compound	space group	case	theory	remark	ionization potential [eV]	measured
CsBaI₃	Pnma	(010) surface plane, 5.2 Å slab	PBEsol	-	6.39	-
ordered GaSe₀.₇₅S₀.₂₅	-	sheet	HSE06@PBE	doubtful	6.40	-
InGaNAs	R3m	(112̄0) surface plane, 7.2 Å slab	PBEsol	-	4.56	-
rock-salt magnesium oxide	-	(110) surface plane, 4.5 Å slab	HSEsol	-	5.50	MgO (Fm-3m): ionisation energy = 6.7 eV (MIES)
2H-WSSe	-	sheet, thickness of 2 layers	r²SCAN+D3(BJ)	doubtful	5.84	-
zinc-blende gallium antimonide	F4̄3m	(110) surface plane, 4.4 Å slab	LDA	-	5.07	ionisation energy = 4.91 eV ((110) face)
boron phosphide	P6₃/mmc	sheet, thickness of 2 layers	r2SCAN	-	5.35	-
Mg₂Zn₂S₃Se	P3m1	(112̄0) surface plane, 9.8 Å slab	WC	-	5.92	-
3R-gallium selenide	-	sheet, 1 ML	r²SCAN+D3(BJ)	-	6.14	GaSe (phase not stated): ionisation energy = 5.4 eV
Hf₂Sn₂S₃Se₅	Cm	sheet, thickness of 2 layers	r²SCAN+D3(BJ)	doubtful	6.31	-
tantalum pentoxide	Cmmm	(010) surface plane, 13.0 Å slab	PBEsol	-	5.64	-
Ga₂Al₂As₃Sb	R3m	(112̄0) surface plane, 8.3 Å slab	LDA	-	5.11	-
kawazulite (Bi₂SeTe₂)	-	sheet, thickness of 2 layers	RPBE+D3(BJ)	-	5.18	-
2H-Si₀.₅Ge₀.₅	-	(112̄0) surface plane, 3.9 Å slab, dangling bonds saturated with H	PBEsol	-	5.52	-
CaAl2Si2-type BaCd2As2	P-3m1	(10-11) surface, 7.1 Å film	PBE	-	3.65	-
rock-salt lithium chloride	Fm3̄m	(001) surface plane, 7.7 Å slab	r²SCAN+D3(BJ)	-	7.34	-
ordered Bi₂S₀.₅Se₂.₅	C2/m	sheet, 1 ML	PBE+D3(BJ)	-	5.92	-
InGaS2	P-3m1	sheet, 3 layers	HSEsol	doubtful	6.30	-
3R-indium monoselenide	-	sheet, 1 ML	PBE+D3(BJ)	-	5.99	-
monoclinic indium germanate	-	(110) surface plane, 10.5 Å slab	LDA	-	7.69	-
InTiF₄	P4̄3m	(110) surface plane, 7.2 Å slab	PBE	-	3.10	-
Mo3S4Se2	Cm	sheet, 1 layer	LDA	doubtful	5.70	-
ScAlP2	P3m1	(11-20) surface, 8.0 Å film	PBE	-	5.16	-
GaAlS₃	C2/m	(001) surface plane, 6.8 Å slab	r2SCAN	-	6.94	-
ZnTiO₂Cl₂	-	bromine-for-chlorine substitution (next to 2 Ti) in a sheet, 1 of 8 replaced	HSE03	doubtful	8.24	-
CdHgTe2	P3m1	(11-20) surface, 11.5 Å film	SCAN	-	5.31	-
rubidium hexafluoroantimonate	R3̄	(112̄0) surface plane, 3.9 Å slab	LDA	-	9.76	-
layered hexagonal AlN	P63/mmc	(10-10) surface, 11.5 Å film	PBE+D3(BJ)	-	4.67	AlN (P63mc): ionisation energy = 9.5 eV (air-exposed epitaxial film, unchanged after sputter and anneal, synchrotron ARUPS)
Ga₃TeSe₂	Cm	sheet, 1 ML	PBE+D3(BJ)	-	5.63	-
wurtzite zinc sulfide	P6₃mc	(101̄0) surface plane, 9.8 Å slab	PBEsol	-	5.96	ZnS (phase not stated): ionisation energy = 7.5 eV (photothreshold)
Al2O3	-	(0001) film, about 9 Å thick	PBEsol	-	6.68	-
PbSnTe₂	P4/mmm	(110) surface plane, 16.2 Å slab	PW91	-	4.30	-